| Crystal | Symmetry | Case | Functional | Remark | Result | measured |
|---|---|---|---|---|---|---|
| θ-TaN | P6̄m2 | ε_biax = +3% in the (0001) plane | SevenNet-0 (machine-learned potential) | - | strain energy 33.52 meV/atom; average in-plane stress (σxx + σyy)/2 (tensile > 0) 15.91 GPa | - |
| 1T-NiTe2 | P-3m1 | - | DFT (PBEsol) | - | D_calc 7.975 g/cm3; average nearest-neighbor distance 2.564 Å; unit cell dimension a 3.831 Å; lattice parameter c 5.142 Å; average distance from the Ni site to its 6 nearest neighbors 2.564 Å | density 7.575 g/cm³ (hexagonal, 300 K), a = 3.843 Å (CdI2 type, X-ray powder diffraction) |
| ZnS | P63/mmc | - | PBEsol+D3(BJ) | - | computed smallest valence-to-conduction band gap at the same k-point 1.418 eV | ZnS (β, zincblende, F-43m): band gap 3.84 eV |
| rock-salt GeC | - | ε_biax = -3% in the (001) plane | DFT (PBEsol) | without LO-TO splitting | ω_max(Γ) 367 cm^-1 | - |
| ordered CdSe₀.₃₇₅Te₀.₆₂₅ | Pm | Pm ordering, 46% unlike pairs | DFT-LDA | - | computed smallest valence-to-conduction band gap at the same k-point 0.195 eV | - |
| NiAg₃Al₃ | Cm | - | PET-OMat-S (machine-learned potential) | - | minimum optical phonon frequency ω_min at the Γ point (imaginary modes negative) 68.43 cm^-1 | - |
| ordered W₀.₅Mo₀.₅S₂ | - | sheet, under an in-plane biaxial strain of +2% | r2SCAN meta-GGA | - | conduction band minimum below the vacuum level 4.54 eV | - |
| GeSi2 | I-4m2 | +1% uniaxial strain along [001] | GFN1-xTB (tight binding) | without LO-TO splitting | ω_max(Γ) 430 cm^-1 | - |
| InGa₅Al₂N₈ | I4̄m2 | - | PET-OMat-S (machine-learned potential) | - | ΔEf -0.64 eV atom⁻¹ | - |
| AlN | F-43m | - | PBE+D3 | - | volume per atom 10.5 Å³/atom | AlN (P63mc): volume 10.43 Å³/atom (diffraction) |
| HfTa₅C₆ | P3̄m1 | ε_[0001] = +1.2%, uniaxial | DFT (PBEsol) | - | density of states within about 0.4 eV of the Fermi energy 0.294 states/eV per atom; strain energy 2.411 meV/atom; uniaxial stress σ (positive in tension) 5.755 GPa | - |
| GeSi₂N₄ | Imma | - | HSE06@PBE | - | computed smallest valence-to-conduction band gap at the same k-point 3.156 eV | - |
| α-Ga4GeO8 | C2/m | - | HSE06 hybrid DFT | - | computed smallest valence-to-conduction band gap at the same k-point 4.196 eV | - |
| ordered CrCl₁.₅I₁.₅ | Amm2 | - | DFT (PBE) | - | computed band-gap energy 0.92 eV | - |
| Sn₂Ge₃SSe₄ | Cm | - | SCAN | - | computed smallest valence-to-conduction band gap at the same k-point 0.177 eV | - |
| α-Al₂O₃ | R3̄c | ε_biax = -1.2% in the (0001) plane | DFT-LDA | - | effective mass of electrons 0.41 mₑ | - |
| Sr3Hf2TaO9 | P-3m1 | - | SevenNet-0 (machine-learned potential) | - | volume per atom 14.0 Å³/atom | - |
| CuAl₄ | I4/mmm | - | DFT (PBE) | - | volume per atom 15.3 Å³/atom | - |
| TaVRu₂ | P4/mmm | -2.25% equibiaxial strain in (001), other strain components zero | revTPSS | - | density of states within about 0.2 eV of the Fermi energy 0.846 states/eV per atom; avg. Fermi velocity vF 3.955 10⁵ m/s | - |
| h-BN | P63/mmc | - | rev-vdW-DF2 | - | effective mass of electrons 0.53 mₑ | - |
| KLi₂BN₂ | I4/mmm | - | PET-OMat-S (machine-learned potential) | - | bulk modulus K 57 GPa | - |
| YGa₃N₄ | P3m1 | - | DFT (PBEsol) | - | minimum optical phonon frequency ω_min at the Γ point (imaginary modes negative) 53.60 cm^-1 | - |
| NbSiO₄ | Cmmm | - | AM05 | - | computed band-gap energy 0.00 eV | - |
| NbTiSiGe | Pmmm | at a pressure of 10 GPa | DFT (PBEsol) | - | density of states within about 0.2 eV of the Fermi energy 0.573 states/eV per atom; avg. Fermi velocity vF 4.775 10⁵ m/s | - |